Relaxed structures from a DFT study of Pt on Zn's site in ZnSe (F-43m)

They can include metastable forms and reference structures, such as a clean host or a free molecule. Learned potentials proposed many of the starting structures, and made any amorphous part.

A periodic cell (PtSe27Zn26, charge +4), relaxed in HSE06 with forces of up to 0.13 eV/Å left:
54
Lattice="-8.4998 0 8.4998 0 8.4998 8.4998 -8.4998 8.4998 0" pbc="T T T"
Zn -2.874 2.881 0.102
Zn -5.606 5.614 0.065
Zn -5.648 2.878 2.802
Zn -2.872 5.668 2.826
Zn -2.928 0.12 2.944
Zn -0.137 2.896 2.915
Zn -8.398 5.596 2.932
Zn -5.614 8.411 2.905
Se -4.249 4.24 4.25
Se -7.088 7.08 4.296
Se -9.924 9.907 4.311
Zn -5.578 0.123 5.555
Zn -8.36 2.896 5.58
Zn -0.109 5.601 5.567
Zn -2.889 8.409 5.589
Zn -2.851 2.875 5.691
Zn -11.303 5.67 5.698
Zn -5.631 5.671 5.666
Zn -8.5 8.499 5.72
Zn -5.686 11.304 5.692
Se -7.087 4.265 7.087
Se -9.918 7.07 7.09
Se -4.244 7.093 7.1
Se -12.735 9.893 7.095
Se -7.085 9.907 7.094
Se -9.896 12.749 7.106
Zn -5.627 2.881 8.393
Zn -2.9 5.612 8.43
Zn -8.5 5.704 8.498
Zn -11.298 8.495 8.499
Zn -5.703 8.498 8.498
Zn -8.5 11.304 8.499
Pt -8.503 16.851 8.511
Se -9.911 4.265 9.911
Se -12.757 7.093 9.898
Se -7.08 7.071 9.907
Se -15.707 9.836 9.859
Se -9.916 9.906 9.904
Se -4.262 9.893 9.903
Se -12.763 12.715 9.934
Se -7.106 12.75 9.893
Se -9.919 15.609 9.988
Zn -5.699 5.672 11.301
Zn -8.501 8.499 11.275
Zn -11.314 11.303 11.306
Se -9.915 7.08 12.699
Se -12.751 9.933 12.749
Se -7.073 9.908 12.683
Se -15.563 12.716 12.742
Se -9.94 12.711 12.762
Se -12.752 15.522 12.752
Se -15.593 15.625 15.516
Se -9.779 9.826 15.639
Se -12.739 12.716 15.566

A periodic cell (PtSe27Zn26, charge +3, net moment 1 μB), relaxed in HSE06:
54
Lattice="-8.4998 0 8.4998 0 8.4998 8.4998 -8.4998 8.4998 0" pbc="T T T"
Zn -2.888 2.861 0.069
Zn -5.608 5.639 0.066
Zn -5.677 2.875 2.822
Zn -2.834 5.633 2.831
Zn -2.911 0.121 2.909
Zn -0.081 2.864 2.888
Zn -8.433 5.636 2.897
Zn -5.582 8.398 2.92
Se -4.248 4.232 4.251
Se -7.083 7.071 4.287
Se -9.909 9.903 4.289
Zn -5.593 0.121 5.586
Zn -8.43 2.864 5.608
Zn -0.074 5.639 5.602
Zn -2.918 8.404 5.58
Zn -2.825 2.874 5.676
Zn -5.667 5.633 5.668
Zn -11.308 5.672 5.692
Zn -8.495 8.491 5.709
Zn -5.688 11.308 5.687
Se -7.102 4.222 7.098
Se -9.91 7.067 7.09
Se -4.283 7.074 7.083
Se -12.714 9.903 7.09
Se -7.091 9.911 7.093
Se -9.896 12.764 7.103
Zn -5.617 2.862 8.42
Zn -2.892 5.642 8.428
Zn -8.501 5.68 8.499
Zn -11.294 8.49 8.504
Zn -5.707 8.493 8.495
Zn -8.499 11.319 8.501
Pt -8.498 16.967 8.502
Se -9.901 4.221 9.899
Se -12.716 7.072 9.916
Se -7.09 7.067 9.908
Se -15.58 9.791 9.922
Se -9.909 9.911 9.906
Se -4.286 9.905 9.909
Se -12.752 12.733 9.931
Se -7.102 12.765 9.898
Se -9.91 15.632 9.922
Zn -5.695 5.674 11.304
Zn -8.505 8.493 11.288
Zn -11.312 11.309 11.311
Se -9.917 7.075 12.714
Se -12.751 9.94 12.747
Se -7.091 9.905 12.71
Se -15.567 12.734 12.748
Se -9.937 12.734 12.749
Se -12.751 15.547 12.748
Se -9.92 9.802 15.576
Se -12.75 12.734 15.563
Se -15.581 15.632 15.585

A periodic cell (PtSe27Zn26, charge +2, net moment 2 μB), relaxed in HSE06:
54
Lattice="-8.4998 0 8.4998 0 8.4998 8.4998 -8.4998 8.4998 0" pbc="T T T"
Zn -2.862 2.887 0.059
Zn -5.625 5.624 0.071
Zn -5.655 2.834 2.843
Zn -2.85 5.677 2.846
Zn -2.849 0.071 2.85
Zn -0.062 2.893 2.869
Zn -8.428 5.622 2.88
Zn -5.64 8.479 2.862
Se -4.249 4.24 4.25
Se -7.08 7.09 4.256
Se -9.902 9.905 4.258
Zn -5.651 0.071 5.648
Zn -8.44 2.889 5.633
Zn -0.075 5.623 5.619
Zn -2.855 8.479 5.642
Zn -2.846 2.834 5.656
Zn -11.315 5.687 5.685
Zn -5.652 5.677 5.652
Zn -8.492 8.5 5.687
Zn -5.675 11.321 5.677
Se -7.084 4.274 7.085
Se -9.914 7.09 7.087
Se -4.254 7.091 7.081
Se -12.744 9.904 7.098
Se -7.082 9.913 7.084
Se -9.916 12.717 7.083
Zn -5.635 2.89 8.438
Zn -2.875 5.626 8.425
Zn -8.5 5.7 8.5
Zn -11.315 8.5 8.508
Zn -5.686 8.501 8.492
Zn -8.5 11.311 8.5
Pt -8.492 16.965 8.506
Se -9.915 4.274 9.916
Se -12.746 7.091 9.919
Se -7.084 7.09 9.915
Se -15.6 9.918 9.906
Se -9.916 9.913 9.917
Se -4.254 9.905 9.903
Se -7.082 12.718 9.917
Se -12.748 12.751 9.932
Se -9.885 15.54 9.89
Zn -5.684 5.689 11.315
Zn -8.508 8.501 11.312
Zn -11.323 11.321 11.324
Se -9.919 7.09 12.742
Se -7.096 9.905 12.742
Se -12.747 9.932 12.752
Se -9.932 12.75 12.751
Se -15.565 12.75 12.751
Se -12.748 15.578 12.751
Se -9.891 9.909 15.603
Se -12.747 12.749 15.569
Se -15.614 15.539 15.608

A periodic cell (PtSe27Zn26, charge +1, net moment 1 μB), relaxed in HSE06:
54
Lattice="-8.4998 0 8.4998 0 8.4998 8.4998 -8.4998 8.4998 0" pbc="T T T"
Zn -2.793 5.563 2.8
Zn -8.485 5.737 2.821
Zn -2.874 0.091 2.872
Zn -8.473 11.29 2.872
Zn -5.522 8.349 2.975
Se -4.248 4.226 4.252
Se -7.072 7.042 4.315
Se -9.905 9.916 4.292
Zn -2.969 8.36 5.532
Zn -5.628 0.089 5.626
Zn -5.703 5.563 5.704
Zn -11.328 5.678 5.671
Zn -8.495 8.494 5.7
Zn -5.685 11.348 5.686
Zn -11.311 11.372 5.688
Se -7.118 4.137 7.117
Se -4.313 7.045 7.073
Se -9.903 7.056 7.096
Se -12.708 9.916 7.095
Se -7.091 9.927 7.093
Se -9.898 12.798 7.1
Pt -8.496 0.312 8.504
Zn -8.5 5.629 8.5
Zn -14.176 5.735 8.518
Zn -2.823 5.735 8.477
Zn -11.3 8.494 8.505
Zn -5.699 8.496 8.496
Zn -14.133 11.289 8.522
Zn -2.87 11.294 8.474
Zn -8.498 11.359 8.501
Se -9.879 4.137 9.885
Se -12.681 7.04 9.928
Se -7.096 7.058 9.904
Se -9.906 9.926 9.908
Se -4.29 9.92 9.907
Se -12.73 12.775 9.913
Se -7.099 12.801 9.902
Se -9.881 15.756 9.877
Se -15.424 9.754 10.078
Zn -5.673 5.68 11.326
Zn -8.504 8.496 11.301
Zn -11.315 11.348 11.312
Zn -5.689 11.374 11.312
Se -9.925 7.045 12.689
Se -7.093 9.919 12.71
Se -9.918 12.777 12.725
Se -12.749 15.587 12.749
Se -12.749 9.959 12.75
Se -15.582 12.776 12.772
Zn -8.53 11.295 14.125
Zn -8.517 5.736 14.178
Se -10.07 9.767 15.429
Se -12.771 12.776 15.584
Se -15.617 15.754 15.623

A periodic cell (PtSe27Zn26, charge +3, net moment 1 μB), relaxed in DD-RSH-CAM:
54
Lattice="-8.4998 0 8.4998 0 8.4998 8.4998 -8.4998 8.4998 0" pbc="T T T"
Zn -2.887 2.858 0.067
Zn -5.603 5.639 0.07
Zn -5.682 2.88 2.82
Zn -2.831 5.63 2.831
Zn -2.921 0.137 2.919
Zn -0.081 2.86 2.885
Zn -8.428 5.637 2.901
Zn -5.571 8.386 2.93
Se -4.249 4.233 4.251
Se -7.082 7.074 4.292
Se -9.906 9.904 4.296
Zn -5.583 0.136 5.577
Zn -8.434 2.86 5.61
Zn -0.077 5.642 5.6
Zn -2.928 8.397 5.571
Zn -2.82 2.88 5.68
Zn -5.669 5.628 5.67
Zn -11.304 5.669 5.695
Zn -8.493 8.489 5.713
Zn -5.689 11.308 5.688
Se -7.105 4.22 7.1
Se -9.911 7.067 7.089
Se -4.289 7.077 7.083
Se -12.706 9.905 7.092
Se -7.092 9.913 7.093
Se -9.89 12.771 7.109
Zn -5.618 2.858 8.419
Zn -2.895 5.644 8.423
Zn -8.501 5.682 8.498
Zn -11.29 8.49 8.505
Zn -5.712 8.492 8.494
Zn -8.498 11.316 8.501
Pt -8.498 16.957 8.501
Se -9.899 4.22 9.895
Se -12.71 7.073 9.916
Se -7.09 7.067 9.908
Se -15.585 9.765 9.915
Se -9.909 9.913 9.905
Se -4.294 9.908 9.906
Se -12.751 12.733 9.932
Se -7.107 12.772 9.892
Se -9.909 15.652 9.922
Zn -5.698 5.67 11.301
Zn -8.506 8.492 11.284
Zn -11.311 11.308 11.31
Se -9.917 7.079 12.71
Se -12.753 9.946 12.746
Se -7.096 9.907 12.704
Se -15.567 12.733 12.749
Se -9.938 12.735 12.747
Se -12.75 15.539 12.748
Se -9.917 9.779 15.582
Se -12.752 12.734 15.562
Se -15.578 15.651 15.588

A periodic cell (PtSe27Zn26, charge +2), relaxed in DD-RSH-CAM with forces of up to 0.12 eV/Å left:
54
Lattice="-8.4998 0 8.4998 0 8.4998 8.4998 -8.4998 8.4998 0" pbc="T T T"
Zn -5.661 5.709 0.064
Zn -5.678 2.863 2.82
Zn -2.797 5.554 2.799
Zn -8.437 5.709 2.842
Zn -2.871 0.133 2.871
Zn -8.492 11.324 2.886
Zn -5.499 8.333 3.003
Se -4.248 4.222 4.252
Se -7.067 7.044 4.327
Se -9.89 9.912 4.293
Zn -2.991 8.347 5.507
Zn -5.631 0.133 5.627
Zn -2.821 2.86 5.68
Zn -5.698 5.554 5.705
Zn -11.322 5.691 5.678
Zn -0.068 5.707 5.656
Zn -8.489 8.489 5.712
Zn -5.692 11.343 5.693
Se -7.125 4.144 7.125
Se -9.903 7.062 7.097
Se -4.32 7.051 7.068
Se -12.709 9.911 7.11
Se -7.089 9.927 7.092
Se -9.901 12.77 7.097
Zn -2.84 5.708 8.43
Pt -8.494 0.303 8.506
Zn -8.499 5.646 8.5
Zn -11.29 8.489 8.51
Zn -5.708 8.491 8.491
Zn -14.12 11.319 8.508
Zn -8.498 11.337 8.501
Zn -2.882 11.323 8.487
Se -9.82 15.753 9.82
Se -9.873 4.144 9.875
Se -12.675 7.046 9.932
Se -7.095 7.064 9.903
Se -9.909 9.927 9.909
Se -4.288 9.916 9.891
Se -12.724 12.788 9.923
Se -7.096 12.774 9.905
Se -15.428 9.718 10.08
Zn -5.678 5.693 11.32
Zn -8.509 8.492 11.289
Zn -11.308 11.343 11.306
Se -9.932 7.05 12.676
Se -7.108 9.916 12.708
Se -12.749 9.981 12.75
Se -9.928 12.792 12.719
Se -12.749 15.6 12.75
Se -15.573 12.789 12.778
Zn -8.512 11.328 14.11
Se -10.062 9.731 15.429
Se -12.778 12.79 15.575
Se -15.681 15.753 15.678

A periodic cell (PtSe27Zn26, charge +1, net moment 3 μB), relaxed in DD-RSH-CAM:
54
Lattice="-8.4998 0 8.4998 0 8.4998 8.4998 -8.4998 8.4998 0" pbc="T T T"
Zn -2.848 2.855 0.04
Zn -5.635 5.644 0.037
Zn -5.666 2.847 2.835
Zn -0.039 2.857 2.849
Zn -2.838 5.673 2.839
Zn -2.861 0.052 2.86
Zn -8.466 5.644 2.864
Zn -5.646 8.48 2.853
Se -4.249 4.251 4.25
Se -7.085 7.089 4.256
Se -9.912 9.915 4.261
Zn -5.639 0.051 5.638
Zn -0.036 5.646 5.635
Zn -2.85 8.48 5.65
Zn -2.835 2.847 5.664
Zn -8.463 2.854 5.653
Zn -11.322 5.675 5.678
Zn -5.662 5.673 5.66
Zn -8.499 8.505 5.679
Zn -5.672 11.328 5.673
Se -7.085 4.262 7.084
Se -9.914 7.085 7.085
Se -4.258 7.089 7.084
Se -12.737 9.915 7.087
Se -7.084 9.916 7.085
Se -9.912 12.745 7.087
Zn -5.65 2.858 8.458
Zn -2.865 5.646 8.46
Zn -8.5 5.684 8.5
Zn -11.32 8.505 8.501
Zn -5.68 8.505 8.499
Zn -8.5 11.328 8.5
Pt -8.495 16.958 8.504
Se -9.914 4.262 9.916
Se -12.742 7.089 9.916
Se -7.084 7.085 9.916
Se -15.588 9.914 9.909
Se -9.914 9.916 9.915
Se -4.261 9.916 9.914
Se -12.753 12.742 9.924
Se -7.087 12.746 9.914
Se -9.937 15.564 9.936
Zn -5.677 5.676 11.322
Zn -8.501 8.505 11.32
Zn -11.326 11.328 11.327
Se -9.914 7.089 12.744
Se -7.086 9.916 12.74
Se -15.574 12.742 12.746
Se -12.748 9.925 12.752
Se -9.924 12.741 12.756
Se -12.748 15.571 12.751
Se -9.905 9.908 15.597
Se -12.743 12.741 15.577
Se -15.561 15.564 15.564

A periodic cell (PtSe27Zn26, net moment 2 μB), relaxed in DD-RSH-CAM:
54
Lattice="-8.4998 0 8.4998 0 8.4998 8.4998 -8.4998 8.4998 0" pbc="T T T"
Zn -2.82 0.016 2.821
Zn -2.806 5.597 2.808
Zn -8.496 5.713 2.803
Zn -5.579 8.41 2.922
Zn -8.462 11.315 2.861
Se -4.248 4.225 4.252
Se -7.074 7.045 4.288
Se -9.906 9.907 4.262
Zn -2.919 8.417 5.58
Zn -5.68 0.016 5.679
Zn -5.689 5.597 5.695
Zn -11.337 5.678 5.663
Zn -8.494 8.493 5.677
Zn -11.325 11.331 5.676
Zn -5.675 11.35 5.675
Se -7.104 4.173 7.107
Se -4.281 7.048 7.078
Se -9.908 7.067 7.092
Se -12.74 9.907 7.093
Se -7.083 9.916 7.086
Se -9.912 12.756 7.086
Pt -8.501 0.306 8.499
Zn -8.499 5.641 8.5
Zn -14.199 5.713 8.503
Zn -2.799 5.713 8.497
Zn -11.325 8.493 8.505
Zn -5.673 8.495 8.495
Zn -14.142 11.313 8.539
Zn -8.498 11.343 8.501
Zn -2.86 11.319 8.46
Se -9.892 4.173 9.895
Se -12.714 7.045 9.925
Se -7.089 7.069 9.909
Se -9.914 9.916 9.915
Se -4.256 9.909 9.908
Se -12.726 12.781 9.914
Se -7.084 12.757 9.916
Se -9.856 15.669 9.861
Se -15.439 9.872 10.065
Zn -5.663 5.678 11.335
Zn -8.504 8.495 11.324
Zn -11.325 11.349 11.323
Zn -5.672 11.332 11.325
Se -9.922 7.048 12.716
Se -12.75 9.947 12.749
Se -7.091 9.909 12.74
Se -9.917 12.783 12.724
Se -12.75 15.601 12.75
Se -15.584 12.782 12.774
Zn -8.537 11.321 14.136
Zn -8.503 5.713 14.198
Se -10.062 9.886 15.433
Se -12.775 12.783 15.584
Se -15.64 15.669 15.641

A periodic cell (PtSe27Zn26, charge -1, net moment 1 μB), relaxed in DD-RSH-CAM with forces of up to 0.15 eV/Å left:
54
Lattice="-8.4998 0 8.4998 0 8.4998 8.4998 -8.4998 8.4998 0" pbc="T T T"
Zn -5.664 8.505 2.839
Se -7.076 7.061 4.247
Se -9.913 9.901 4.233
Se -4.249 4.231 4.25
Zn -5.67 5.657 5.676
Zn -8.494 8.495 5.651
Zn -11.341 11.299 5.663
Zn -8.492 14.182 5.701
Se -7.084 4.234 7.089
Se -9.917 7.08 7.082
Se -4.239 7.063 7.08
Se -12.773 9.9 7.089
Se -7.075 9.907 7.078
Se -9.927 12.721 7.073
Pt -8.499 0.171 8.499
Zn -8.5 5.66 8.5
Zn -11.351 8.494 8.505
Zn -5.647 8.495 8.494
Zn -14.17 11.337 8.537
Zn -8.5 11.331 8.499
Zn -11.29 14.187 8.512
Zn -5.708 14.185 8.487
Se -9.913 4.234 9.914
Se -12.759 7.063 9.921
Se -7.079 7.081 9.918
Se -9.923 9.907 9.923
Se -4.226 9.9 9.913
Se -7.072 12.721 9.927
Se -12.733 12.774 9.912
Se -9.841 15.579 9.853
Se -15.508 9.965 10.002
Zn -11.329 5.657 11.324
Zn -8.505 8.495 11.349
Zn -16.969 11.341 11.335
Zn -11.342 11.347 11.342
Zn -5.659 11.3 11.337
Zn -14.152 14.177 11.346
Zn -8.508 14.182 11.298
Zn -11.27 16.954 11.273
Se -9.912 12.772 12.736
Se -9.922 7.062 12.755
Se -12.748 9.914 12.751
Se -7.086 9.901 12.768
Se -15.585 12.773 12.765
Se -12.748 15.623 12.75
Zn -11.334 8.507 14.162
Zn -14.157 11.347 14.157
Zn -8.53 11.34 14.166
Zn -11.347 14.176 14.152
Zn -14.229 16.953 14.226
Se -9.989 9.967 15.502
Se -12.764 12.772 15.588
Se -15.655 15.576 15.647
Zn -11.329 11.338 16.964

A periodic cell (PtSe27Zn26, charge -2), relaxed in DD-RSH-CAM:
54
Lattice="-8.4998 0 8.4998 0 8.4998 8.4998 -8.4998 8.4998 0" pbc="T T T"
Zn -2.434 2.505 0.173
Zn -5.827 8.486 2.66
Se -4.249 4.235 4.236
Se -7.12 7.058 4.198
Se -9.894 9.915 4.249
Zn -3.058 8.212 5.424
Zn -5.718 5.65 5.616
Zn -8.477 8.494 5.661
Zn -11.311 11.333 5.668
Zn -8.358 2.55 5.992
Se -7.03 4.268 7.119
Se -4.291 6.966 7.098
Se -9.892 7.063 7.09
Se -12.734 9.916 7.085
Se -7.045 9.894 7.095
Se -9.894 12.745 7.088
Pt -8.85 1.05 8.114
Zn -8.455 5.685 8.524
Zn -11.322 8.494 8.502
Zn -5.599 8.503 8.509
Zn -8.47 11.333 8.511
Zn -14.112 11.362 8.561
Zn -11.233 14.215 8.58
Se -15.666 9.986 9.819
Se -9.82 15.707 9.821
Se -12.794 7.065 9.857
Se -9.891 9.896 9.935
Se -7.079 12.776 9.904
Se -9.863 4.281 9.96
Se -7.022 7.082 9.957
Se -4.199 9.869 9.984
Se -12.657 12.744 9.971
Zn -11.381 5.655 11.262
Zn -5.678 11.335 11.301
Zn -8.643 14.178 11.275
Zn -11.269 16.88 11.345
Zn -8.473 8.503 11.373
Zn -11.268 11.32 11.441
Zn -16.92 11.369 11.372
Zn -14.104 14.149 11.38
Se -12.887 9.846 12.602
Se -9.89 6.971 12.682
Se -7.008 9.877 12.776
Se -15.513 12.747 12.83
Se -9.769 12.663 12.825
Se -12.665 15.503 12.829
Zn -14.039 11.331 14.225
Zn -11.283 13.996 14.222
Zn -16.912 14.221 14.242
Zn -14.152 16.893 14.213
Se -10.509 10.041 14.981
Se -12.664 12.662 15.735
Se -15.682 15.723 15.659
Zn -14.221 14.188 16.829

A periodic cell (PtSe27Zn26, charge +4), relaxed in DD-RSH-CAM:
54
Lattice="-8.4998 0 8.4998 0 8.4998 8.4998 -8.4998 8.4998 0" pbc="T T T"
Zn -2.871 2.876 0.099
Zn -5.607 5.617 0.054
Zn -5.652 2.885 2.795
Zn -2.872 5.672 2.822
Zn -2.932 0.126 2.948
Zn -0.143 2.892 2.912
Zn -8.402 5.599 2.933
Zn -5.62 8.412 2.901
Se -4.249 4.243 4.25
Se -7.088 7.084 4.296
Se -9.924 9.906 4.316
Zn -5.573 0.129 5.551
Zn -8.355 2.892 5.584
Zn -0.106 5.604 5.566
Zn -2.884 8.41 5.593
Zn -2.845 2.883 5.698
Zn -11.3 5.662 5.701
Zn -5.63 5.674 5.67
Zn -8.498 8.496 5.725
Zn -5.685 11.302 5.691
Se -7.085 4.264 7.09
Se -9.92 7.07 7.092
Se -4.241 7.096 7.103
Se -12.732 9.895 7.095
Se -7.085 9.911 7.096
Se -9.894 12.759 7.111
Zn -5.629 2.876 8.396
Zn -2.899 5.615 8.441
Zn -8.499 5.702 8.498
Zn -11.298 8.493 8.502
Zn -5.703 8.496 8.496
Zn -8.5 11.306 8.5
Pt -8.5 16.842 8.51
Se -15.724 9.819 9.839
Se -9.913 4.265 9.907
Se -12.761 7.096 9.895
Se -7.079 7.07 9.906
Se -9.916 9.91 9.902
Se -4.265 9.895 9.902
Se -12.765 12.712 9.932
Se -7.107 12.761 9.888
Se -9.916 15.625 9.981
Zn -5.702 5.665 11.3
Zn -8.502 8.497 11.271
Zn -11.316 11.299 11.308
Se -9.915 7.085 12.698
Se -12.752 9.927 12.749
Se -7.074 9.907 12.678
Se -15.568 12.712 12.74
Se -9.935 12.706 12.764
Se -12.752 15.517 12.753
Se -15.595 15.639 15.521
Se -12.737 12.713 15.569
Se -9.763 9.806 15.661

A periodic cell (PtSe27Zn26, charge +2, net moment 2 μB), relaxed in DD-RSH-CAM:
54
Lattice="-8.4998 0 8.4998 0 8.4998 8.4998 -8.4998 8.4998 0" pbc="T T T"
Zn -2.86 2.885 0.058
Zn -5.622 5.623 0.073
Zn -2.847 0.073 2.848
Zn -5.657 2.833 2.841
Zn -2.85 5.676 2.846
Zn -0.061 2.892 2.868
Zn -8.426 5.62 2.882
Zn -5.64 8.48 2.862
Se -4.25 4.239 4.25
Se -7.08 7.092 4.257
Se -9.9 9.905 4.259
Zn -5.653 0.072 5.65
Zn -8.442 2.887 5.636
Zn -0.077 5.622 5.616
Zn -2.855 8.48 5.643
Zn -2.844 2.832 5.657
Zn -11.314 5.687 5.685
Zn -5.652 5.676 5.652
Zn -8.491 8.499 5.688
Zn -5.674 11.32 5.677
Se -7.085 4.277 7.085
Se -9.914 7.091 7.086
Se -4.256 7.094 7.08
Se -12.743 9.904 7.099
Se -7.082 9.914 7.083
Se -9.914 12.718 7.085
Zn -5.637 2.889 8.44
Zn -2.878 5.625 8.423
Zn -8.5 5.699 8.5
Zn -11.313 8.499 8.508
Zn -5.687 8.5 8.491
Zn -8.5 11.308 8.5
Pt -8.491 16.961 8.507
Se -9.915 4.276 9.915
Se -12.745 7.093 9.919
Se -7.084 7.09 9.914
Se -15.605 9.913 9.9
Se -9.917 9.914 9.917
Se -4.256 9.905 9.901
Se -7.084 12.719 9.915
Se -12.748 12.751 9.934
Se -9.879 15.543 9.884
Zn -5.684 5.689 11.315
Zn -8.508 8.5 11.311
Zn -11.323 11.321 11.325
Se -9.92 7.092 12.741
Se -7.098 9.906 12.741
Se -12.747 9.933 12.752
Se -15.563 12.751 12.751
Se -9.934 12.75 12.752
Se -12.748 15.579 12.751
Se -9.885 9.903 15.609
Se -12.747 12.75 15.567
Se -15.62 15.542 15.614

A periodic cell (PtSe27Zn26, charge +1, net moment 1 μB), relaxed in DD-RSH-CAM:
54
Lattice="-8.4998 0 8.4998 0 8.4998 8.4998 -8.4998 8.4998 0" pbc="T T T"
Zn -2.786 5.549 2.793
Zn -8.486 5.745 2.814
Zn -2.874 0.094 2.873
Zn -8.463 11.284 2.873
Zn -5.508 8.329 2.99
Se -4.248 4.228 4.252
Se -7.073 7.036 4.324
Se -9.904 9.919 4.294
Zn -2.983 8.341 5.518
Zn -5.627 0.092 5.625
Zn -5.71 5.549 5.711
Zn -11.328 5.677 5.671
Zn -8.495 8.494 5.701
Zn -11.31 11.374 5.69
Zn -5.688 11.351 5.689
Se -7.126 4.122 7.124
Se -4.323 7.039 7.074
Se -9.902 7.055 7.096
Se -12.705 9.918 7.095
Se -7.092 9.927 7.093
Se -9.896 12.802 7.102
Pt -8.495 0.351 8.505
Zn -8.5 5.627 8.5
Zn -14.183 5.743 8.517
Zn -2.817 5.742 8.478
Zn -11.298 8.493 8.504
Zn -5.7 8.495 8.497
Zn -14.131 11.283 8.532
Zn -2.871 11.288 8.464
Zn -8.498 11.357 8.501
Se -9.872 4.122 9.877
Se -12.672 7.034 9.927
Se -7.096 7.057 9.904
Se -9.906 9.927 9.907
Se -4.293 9.923 9.906
Se -12.726 12.781 9.91
Se -7.101 12.805 9.9
Se -9.868 15.783 9.863
Se -15.412 9.735 10.09
Zn -5.673 5.678 11.326
Zn -8.503 8.495 11.3
Zn -11.313 11.351 11.309
Zn -5.69 11.376 11.311
Se -9.924 7.04 12.68
Se -7.094 9.922 12.708
Se -12.749 9.969 12.75
Se -9.915 12.784 12.72
Se -12.749 15.586 12.749
Se -15.585 12.782 12.776
Zn -8.54 11.288 14.124
Zn -8.516 5.743 14.184
Se -10.081 9.748 15.418
Se -12.775 12.783 15.587
Se -15.631 15.78 15.635
